With PET-OMAD-S (machine-learned potential), we obtain for K2NbBiO6 (space group Fm-3m) a mean atomic volume of 13.6 A^3/atom. Calculations on Ti6Nb2CN (space group Fm-3m) with PET-OMat-S (machine-learned potential) yield an aggregate shear-wave velocity V_S of 3.211 km/s and a θ_D^el of 435.9 K. With LDA, we obtain for RbTaN2 (space group R-3m) a hole effective mass (harmonic mean over directions) of 0.336 m0. With WC, we obtain for CsBeAs (space group P6_3/mmc) (remark: without LO-TO splitting) a top zone-centre optical mode of 523 1/cm. Calculations on Cd3SSe2 (space group P31m) with PBEsol yield a lowest Γ-point phonon frequency excluding acoustic modes (imaginary reported as negative) of 35.48 1/cm, an isotropic average of the lattice thermal conductivity tensor at 300 K of 6.818 W m⁻¹ K⁻¹, a lattice contribution to the thermal conductivity normal to the c axis at 300 K of 6.788 W m⁻¹ K⁻¹, a c-axis phonon thermal conductivity κ_ph at T = 300 K of 6.879 W m⁻¹ K⁻¹ and a lattice thermal conductivity (κ_xx + κ_yy + κ_zz)/3 at 300 K with one isotope per element of 6.978 W m⁻¹ K⁻¹. With r2SCAN, we obtain for BaBO3 (space group P1) (at 1.5 GPa) (remark: doubtful: two programs disagree under PBEsol) a unit-cell parameter a of 3.758 Å, a b of 5.438 Å, a density of 4.376 g/cm3, a largest B–ligand distance in the first coordination shell of 1.432 Å and a volume strain ε_V of -5.357 %. With optB88-vdW, we obtain for Sc6CoNi3Zn2 (space group I4mm) a density of electronic states g(E) within roughly 0.4 eV on either side of the Fermi level of 0.726 states/eV per atom. Calculations on Cu2AgSn2 (space group P-3m1) with HSE06 yield a mean atomic volume of 19.1 A^3/atom. Calculations on ScIn3Te6 (space group R3) with r2SCAN (remark: doubtful: the gap is so narrow that the bands may be inverted) yield an electron band mass of 0.22 m0. With HSEsol, we obtain for Ni3Cu2Ga (space group P2/m) a calculated band-gap energy of 0.00 eV. With r2SCAN, we obtain for Sc2InYN4 (space group R3m) a density of 5.811 g/cm3, a mean NN distance of 2.300 Å, a unit-cell parameter a of 3.296 Å, a c lattice constant of 31.86 Å and a mean distance between the yttrium site and the 6 closest atoms of 2.374 Å. Calculations on tetragonal germanium(IV) sulfide (space group I-42d) with r2SCAN+D3(BJ) yield a ΔE_f of -0.47 eV atom⁻¹. Measurements on GeS2 (P21/c) find a formation enthalpy of -125 kJ/mol (at 298 K, by fluorine bomb calorimetry).